Lattice constant a: theory against experiment

tapiolite FeTa2O6
- calculated, PBE+U: 4.823 Å
- calculated, PBEsol: 4.779 Å
- calculated, r²SCAN: 4.774 Å
- calculated, PBE: 4.833 Å
- expt.: 4.754 Å (tapiolite (trirutile))

Sr2CuO2Cl2 (I4/mmm)
- calculated, r²SCAN: 3.959 Å
- calculated, LDA: 3.876 Å
- calculated, HSE06: 3.963 Å
- calculated, PBE: 3.982 Å
- calculated, PBE0: 3.962 Å
- expt.: 3.975 Å (diffraction)

La2Sb (I4/mmm)
- calculated, r²SCAN: 4.655 Å
- calculated, PBE: 4.653 Å
- calculated, PBEsol: 4.572 Å
- calculated, LDA: 4.521 Å
- expt.: 4.629 Å (diffraction)
- expt.: 4.626 Å (powder, 298 K, X-ray diffraction)

Ba2UCoO6 (Fm-3m)
- calculated, PBEsol: 8.269 Å
- expt.: 8.374 Å (experimental value quoted from Galasso)

cubic perovskite CsPbI3
- calculated, PBE: 6.407 Å
- calculated, PBEsol: 6.261 Å
- calculated, r²SCAN: 6.348 Å
- expt.: 6.289 Å (cubic perovskite)

Ba3SrNb2O9 (P63/mmc)
- calculated, r²SCAN: 6.021 Å
- calculated, PBE: 6.068 Å
- calculated, PBEsol: 5.988 Å
- expt.: 6.064 Å (diffraction)

B2 YbZn (Pm-3m)
- calculated, r²SCAN: 3.544 Å
- expt.: 3.629 Å (diffraction)

rhombohedral Lu6MoO12
- calculated, HSE06: 9.631 Å
- calculated, r²SCAN: 9.616 Å
- expt.: 9.594 Å (powder X-ray diffraction)

AgInO2 (R-3m)
- calculated, PBE: 3.292 Å
- expt.: 3.276 Å (3-layer polytype, powder X-ray diffraction)

Bi4Se3 (R-3m)
- calculated, PBEsol: 4.264 Å
- expt.: 4.27 Å (laitakarite type)

Rb2PdF6 (Fm-3m)
- calculated, PBEsol: 8.559 Å
- calculated, HSE06: 8.719 Å
- calculated, r²SCAN: 8.515 Å
- expt.: 8.57 Å (cubic, X-ray powder diffraction)

Zr3Si (P42/n)
- calculated, r²SCAN: 11.03 Å
- expt.: 11.01 Å

α-RbAlF4 (P4/mbm)
- calculated, PBE: 5.215 Å
- expt.: 5.138 Å (diffraction)
- expt.: 5.123 Å (diffraction)
- expt.: 5.125 Å (diffraction)

MgY4Ni (F-43m)
- calculated, PBE: 13.65 Å
- expt.: 13.676 Å (X-ray diffraction)

hexagonal close-packed Re
- calculated, r²SCAN: 2.757 Å
- calculated, PBEsol: 2.751 Å
- calculated, HSE06: 2.748 Å
- calculated, PBE0: 2.75 Å
- calculated, PBE: 2.774 Å
- expt.: 2.761 Å (hcp, 300 K)
- expt.: 2.76 Å (powder X-ray diffraction)

ScRu3C (Pm-3m)
- calculated, PBE: 4.076 Å
- calculated, r²SCAN: 4.056 Å
- expt.: 4.031 Å (filled Cu3Au type, slightly carbon-deficient ScRu3C1-x, in equilibrium with Ru and C)